compound & space group & case & measured & method & remark & result \\
\hline
ordered RbCd0.5Hg0.5F3 & Fm-3m & - & - & SevenNet-0 (machine-learned potential) & - & energy of formation -2.19 eV per atom \\
Ge2Si & P3m1 & neutral Ge vacancy (VGe) (site 7 of 8), 48-atom supercell, Ge-rich conditions & - & DFT (PBEsol) & doubtful & defect formation energy 2.11 eV \\
TiSn2Se6 & C2/m & ultrathin sheet, 1 monolayer & - & DFT (LDA) & - & work function 5.93 eV \\
fluorite-type CoSi2 & Fm-3m & (111) surface, 12.4 Å film & - & DFT (PBEsol) & - & density of states within about 0.2 eV of the Fermi level 0.532 states/eV per atom \\
ZrGeSi & F222 & (110) surface, 8.9 Å film & - & DFT (LDA) & - & surface energy 2.17 J/m² \\
Mn3FePt5Ni7 & P2 & - & - & DFT (PBEsol) & - & energy of formation -0.19 eV per atom \\
CaCuP & P6_3/mmc & - & - & DFT (r2SCAN) & doubtful: the average over energy may be far from the value at the Fermi level itself, and can even change the other way & density of states within about 0.4 eV of the Fermi level 0.163 states/eV per atom \\
wurtzite GaAs & - & (11-20) facet, d_slab = 4.0 Å & GaAs (F-43m): surface energy = 0.73 J/m² (single crystal, (110) face, indentation bend fracture) & DFT (r2SCAN) & doubtful: it includes the strain energy of another functional's geometry & surface energy 0.53 J/m² \\
PtNiSi & P3m1 & - & - & DFT (PBE) & - & lattice constant a 3.895 Å; lattice constant c 6.280 Å; density 11.34 g/cm³; mean distance to the nearest neighbour 2.341 Å; shortest distance between two atoms 2.250 Å \\
AgNO2 & Imm2 & ultrathin sheet, 3-layer & - & r²SCAN+D3(BJ) & - & ionization potential 6.50 eV \\
Ta3Zr2NbN3 & Cm & - & - & MACE-MPA-0 (machine-learned potential) & - & volume 14.3 Å³ per atom \\
NaNbO2 & P6_3/mmc & - & volume = 11.01 Å³/atom (diffraction) & DFT (PBE) & - & volume 11.2 Å³ per atom \\
Ga3PAs2 & P3m1 & (11-20) surface, 3.9 Å film & - & DFT (PBEsol) & - & surface energy 0.59 J/m² \\
Bi2O2Se & Fmmm & - & - & hybrid DFT (HSE06) & - & computed band gap 1.21 eV \\
PtPb & - & (10-10) thin film, thickness ≈ 11 Å & - & DFT (PBEsol) & doubtful: the k-mesh, or the interpolation on it, may be too coarse & density of states within about 0.2 eV of the Fermi level 0.506 states/eV per atom \\
CoPt & - & (110) film, about 11 Å thick, with Pd for the outermost Pt & - & WC & - & computed band gap 0.00 eV \\
PbSnCl4 & Pmn2_1 & - & - & revTPSS & - & mean electron mass 0.85 electron masses \\
hawleyite (CdS) & - & (1 1 0) facet, d_slab = 4.1 Å & - & PET-OMat-S (machine-learned potential) & - & surface energy 0.29 J/m² \\
NbZrN2 & P-6m2 & (11-20) surface, 7.6 Å film & - & DFT (r2SCAN) & - & density of states within about 0.2 eV of the Fermi level 0.560 states/eV per atom \\
ZrSiN2O & Cc & (010) surface, 8.6 Å film & - & DFT (PBE) & - & ionization potential 5.98 eV \\
ordered Sn0.2Si0.6Ge0.2C & C222_1 & - & - & DFT (r2SCAN) & - & mean distance from Ge to its 4 nearest neighbours 1.987 Å \\
In3Al2GaS2Se4 & Cm & - & - & PBE0@PBE & - & computed band gap 2.36 eV \\
Sc2SeTe2 & P-6m2 & (11-20) facet, d_slab = 6.5 Å & - & DFT (PBEsol) & - & density of states within about 0.2 eV of the Fermi level 0.374 states/eV per atom \\
ordered TiS0.5Se0.75Te0.75 & P3m1 & Sb substitutional on Ti (SbTi) (next to 3 S and 3 Se), 6.25% Sb doping & - & DFT (LDA) & - & density of states within about 0.4 eV of the Fermi level 0.651 states/eV per atom \\